Simulation summary

With r2SCAN+rVV10, we obtain for Zn2STe (No. 115) a volume of 23.6 Å³/atom.
With PET-OMat-S (machine-learned potential), we obtain for GaB3P4 (No. 215) a volume of 13.8 Å³/atom.
Calculations on Al3N2P (No. 156) with GGA-PBE yield a volume of 13.6 Å³/atom.
Calculations on rock-salt SnAs (Fm-3m) (at 3 GPa) with PET-MAD-S 1.6 (machine-learned potential) yield a volume of 22.9 Å³/atom.
With GGA-PBEsol, we obtain for AlScIn2N4 (R-3m) a volume of 11.2 Å³/atom.
Calculations on Heusler ScPd2Al (Fm-3m) with GGA-PBEsol yield a volume of 15.7 Å³/atom.
With PET-OMat-S (machine-learned potential), we obtain for cubic perovskite caesium cadmium fluoride (No. 221) (-1% biaxial strain in the (001) plane) a volume of 18.7 Å³/atom.
With GGA-PBE, we obtain for half-Heusler NiTiSi a volume of 14.5 Å³/atom. Measurements on NiTiSi (Pnma) find a volume of 13.19 Å³/atom (diffraction).
Calculations on ZrHfCN (No. 156) with RPBE yield a volume of 12.7 Å³/atom.
With PET-OMAD-S (machine-learned potential), we obtain for ScHfN2 (No. 123) a volume of 11.2 Å³/atom.
Calculations on alpha-Ti (P63/mmc) with GFN1-xTB (tight binding) yield a volume of 18.3 Å³/atom. Measurements on it find a volume of 17.64 Å³/atom (diffraction).
Calculations on Cu4IBr3 (No. 215) with PET-OMAD-S (machine-learned potential) yield a volume of 22.9 Å³/atom.
With GGA-PBEsol, we obtain for fluorite-type strontium dichloride (No. 225) a volume of 27.4 Å³/atom. As measured, it has a volume of 28.23 Å³/atom (diffraction).
Calculations on cubic strontium difluoride (No. 225) with GGA-PBEsol yield a volume of 15.9 Å³/atom. In experiments on it, the volume is 15.54 Å³/atom (diffraction).
Calculations on δ-SnAu (No. 194) (+0.8% biaxial strain in the (11-20) plane) with GGA-PBEsol yield a volume of 22.6 Å³/atom. When unstrained SnAu (P63/mmc) is measured, the volume is 22.35 Å³/atom (diffraction).
With GGA-PBEsol, we obtain for LaMg2Ge2 (P-3m1) a volume of 24.5 Å³/atom.